{"formula": "GeSi₃O₈", "sg": "Cmmm", "case": "Nb_Ge, 1 in every 4 substituted", "xc": "GGA-PBE", "substitution energy E_sub [eV]": -1.15}
{"formula": "AlBN₂", "sg": "R3m", "case": "neutral Al_B, 28-atom cell, chemical potentials of the pure elements", "xc": "r²SCAN", "defect formation enthalpy ΔH_f [eV]": -1.57}
{"formula": "schiavinatoite (BNbO₄)", "xc": "SevenNet-0 (machine-learned potential)", "V/N [Å3/atom]": 9.2, "experiment": "volume 8.81 Å³/atom (diffraction)"}
{"formula": "Hf₃Zr₂S₁₀", "sg": "P-3m1", "case": "neutral v_Hf (site 2 of 2), 45-atom cell, chemical potentials of the pure elements", "xc": "SevenNet-l3i5 (machine-learned potential)", "remark": "doubtful: it includes the strain energy of another functional's geometry", "defect formation enthalpy ΔH_f [eV]": 7.07}
{"formula": "NbWMo2S8", "sg": "P-6m2", "xc": "GFN1-xTB (tight binding)", "elastic stiffness constant C33 [GPa]": 90.60, "elastic stiffness constant C44 [GPa]": 3.76, "ω_max(Γ) of the simulation cell [1/cm]": 441.7}
{"formula": "CdO", "case": "thin (10-10)-oriented layer, approximately 12 Å thick, with Mg on the outermost Cd sites", "xc": "vdW-DF-C09", "E_vac − E_CBM [eV]": 4.43}
{"formula": "AlBP₂", "sg": "P-4m2", "xc": "r²SCAN", "V/N [Å3/atom]": 15.9}
{"formula": "HfPtS₂Te₂", "sg": "Pm", "case": "two-dimensional structure, 2 monolayers", "xc": "PBE+D3(BJ)", "cleavage energy [J/m²]": 0.55}
{"formula": "InGaSbAs", "sg": "R3m", "case": "(11-20) face, 10.8 Å thick film", "xc": "vdW-DF2", "E_vac − E_CBM [eV]": 4.25}
{"formula": "ScInN₂", "sg": "P4/mmm", "case": "(110) face, 9.1 Å thick film", "xc": "GGA-PBEsol", "IP [eV]": 3.87}
{"formula": "Fe₃Ni₂", "sg": "C2/m", "xc": "SevenNet-0 (machine-learned potential)", "remark": "without LO-TO splitting", "top zone-centre optical mode [1/cm]": 271}
{"formula": "MoSi₂C₃", "sg": "Imm2", "xc": "GGA-PBE", "lattice constant a [angstrom]": 3.047, "b-axis lattice constant [angstrom]": 9.645, "c [angstrom]": 4.627, "mass density [g/cm^3]": 4.595, "mean nearest-neighbor separation [angstrom]": 1.913, "shortest nearest-neighbor distance [angstrom]": 1.884}
{"formula": "MoAl₂", "sg": "P4/mmm", "case": "neutral v_Al, biaxial ε_∥ = +0.75% on (001), 48 atoms/cell", "xc": "GGA-PBE", "avg. 1NN radial relaxation around the defect (+ outward, − inward) [angstrom]": -0.026, "largest displacement of a host atom [angstrom]": 0.032}
{"formula": "CdS", "sg": "P6₃/mmc", "case": "(10-10) face, 9.9 Å thick film", "xc": "HSE06@PBE", "computed electronic band gap [eV]": 1.42, "experiment": "bulk CdS (P63mc): band gap 2.41 eV"}
{"formula": "half-Heusler ScPtSb", "sg": "F-43m", "case": "Hf_Sc, 1 in every 16 substituted", "xc": "r²SCAN+D3(BJ)-ATM", "computed maximum gap around the Fermi energy [eV]": 0.788, "computed ε(lowest unoccupied) − ε(highest occupied) [eV]": 0.000}
{"formula": "HfZrGe₂O₈", "sg": "I-4", "xc": "r²SCAN", "remark": "doubtful", "directional harmonic mean hole mass ⟨1/m_h*⟩⁻¹ [mₑ]": 1.441}
{"formula": "VPtNi", "sg": "Imm2", "case": "(010) face, 5.5 Å thick film", "xc": "GGA-PBE", "average DOS within approximately ±0.2 eV of the Fermi level [states/eV per atom]": 1.685}
{"formula": "HfTiSi₄", "sg": "F222", "xc": "GGA-PBE", "average DOS within approximately ±0.4 eV of the Fermi level [states/eV per atom]": 0.351}
{"formula": "CdPtF₆", "sg": "R-3", "case": "neutral v_Cd, 32-atom cell, chemical potentials of the pure elements", "xc": "r²SCAN", "defect formation enthalpy ΔH_f [eV]": 7.01}
{"formula": "B3 AlSb", "case": "(110) face, 10.9 Å thick film", "xc": "GGA-PBE", "surface energy γ [J/m²]": 0.55}
{"formula": "VSe₂", "sg": "P-3m1", "case": "biaxially strained by +1.5% in the (0001) plane", "xc": "r²SCAN", "average DOS within approximately ±0.4 eV of the Fermi level [states/eV per atom]": 0.506, "maximum spin magnetic moment on a single atom [Bohr magnetons]": 1.180}
{"formula": "CaBiS₂F", "case": "Br_S (4-fold site) in a sheet, 12.5% Br doping", "xc": "GGA-PBE", "remark": "doubtful", "workfunction [eV]": 5.23}
{"formula": "ZnP₂", "case": "thin (001)-oriented layer, approximately 14 Å thick, with As on the outermost P sites", "xc": "GGA-PBEsol", "E_vac − E_CBM [eV]": 3.47}
{"formula": "In", "sg": "Im-3m", "case": "(001) face, 5.7 Å thick film", "xc": "GGA-PBE", "mean nearest-neighbor separation [angstrom]": 3.284, "slab thickness between the outermost nuclei [angstrom]": 3.744, "shortest nearest-neighbor distance [angstrom]": 3.284}
{"formula": "rutile SnO₂", "case": "N_O, 1 in every 16 substituted", "xc": "PBE+D3", "remark": "doubtful: it includes the strain energy of another functional's geometry", "substitution energy E_sub [eV]": 4.06}
{"formula": "Ir₄Cd", "sg": "R-3m", "xc": "PET-OMAD-S (machine-learned potential)", "remark": "without LO-TO splitting", "top zone-centre optical mode [1/cm]": 192}
{"formula": "antifluorite K₂O", "case": "(110) face, 6.7 Å thick film", "xc": "GGA-PBEsol", "surface energy γ [J/m²]": 0.37}
{"formula": "SiGeC₂O₈", "sg": "P1", "xc": "GGA-PBE", "remark": "doubtful", "average distance between Si and its 4 nearest neighbours [angstrom]": 1.657, "average distance between Ge and its 4 nearest neighbours [angstrom]": 1.791}
{"formula": "SnGeSi18", "sg": "Cm", "xc": "LDA", "remark": "doubtful: it includes the strain energy of another functional's geometry", "mixing enthalpy with respect to Cm GeSi₉ and Cm SnSi₉ [meV per atom]": 0.196}
{"formula": "InAlO3", "sg": "R3m", "xc": "GGA-PBE", "bulk modulus B_0 [GPa]": 182}
{"formula": "kesterite Cu₂ZnSnS₄", "case": "Au_Zn, 1 in every 4 substituted", "xc": "GGA-PBEsol", "computed ε(lowest unoccupied) − ε(highest occupied) [eV]": 0.000}
{"formula": "dhcp Pd", "case": "(10-10) face, 4.7 Å thick film", "xc": "GGA-PBEsol", "average DOS within approximately ±0.2 eV of the Fermi level [states/eV per atom]": 1.781}